Simulation summary

AgScSrSSe2 in Cmcm, neutral Se vacancy, 36-atom cell, from the pure elements by GGA-PBEsol → formation energy 2.58 eV
BaSi2 in P4332 by GGA-PBEsol → E_form -0.43 eV/atom [measured: BaSi2 (Pnma): formation enthalpy -140 kJ/mol, or -0.484 eV/atom (powder, Knudsen effusion vapour pressures)]
In4PAs2Sb in P-42m, neutral Sb on the P site, 32-atom cell by HSE06 hybrid DFT → computed maximum gap around the Fermi energy 0.367 eV, computed occupied-unoccupied gap 0.367 eV
CuAg2(110) surface in Fmmm, 7.6 Å film by r2SCAN meta-GGA → electronic DOS in a window of about ±0.2 eV centered on the Fermi energy 0.283 states/eV per atom
In3PAs2(100) surface in Imm2, 6.4 Å film by r2SCAN meta-GGA → E_vac − E_CBM 4.43 eV
MgSnSi2O7 in C2 by r2SCAN meta-GGA → computed maximum gap around the Fermi energy 4.353 eV, computed occupied-unoccupied gap 4.353 eV
VZnGa2 in I-4m2 by HSE06 hybrid DFT → computed band-gap energy 0.00 eV
SnCu4Be2GeS8 in C2 by SCAN0 → computed band-gap energy 2.86 eV
Cd2GeSe4(101) surface in I-42m, 15.7 Å film by r²SCAN+rVV10 → IP 6.10 eV
Mo2NbSe6, neutral Nb on the Mo site (site 2 of 2) in a sheet, 27-atom cell, from the pure elements by GGA-PBEsol → formation energy -0.43 eV
Mg2HgZn3S6 in Cm, neutral Zn vacancy (site 3 of 3), 36-atom cell by HSE06 hybrid DFT → computed maximum gap around the Fermi energy 2.266 eV, computed occupied-unoccupied gap 2.266 eV
RuCrMo2N4 in P3m1 by SevenNet-0 (machine-learned potential) → atomic volume 9.7 A^3/atom
SrNiGeN in P4/nmm by PET-OMat-S (machine-learned potential) → G_VRH 42.48 GPa, Hill-averaged Young's modulus 110.6 GPa, elastic stiffness coefficient c11 135.3 GPa, elastic stiffness coefficient c12 59.53 GPa, elastic stiffness coefficient c13 70.82 GPa, elastic stiffness coefficient c33 175.3 GPa
Ba2NiCu in R3m, (11-20) surface, 8.6 Å film by HSE06 hybrid DFT → E_vac − EF 2.40 eV
Mo2WS4Te2 in Cm by HSE06+D3 → mean spacing of neighbouring layers 6.675 angstrom
CaSnTeO6 in P312, (11-20) surface, 7.9 Å film by HISS → E_vac − E_CBM 4.69 eV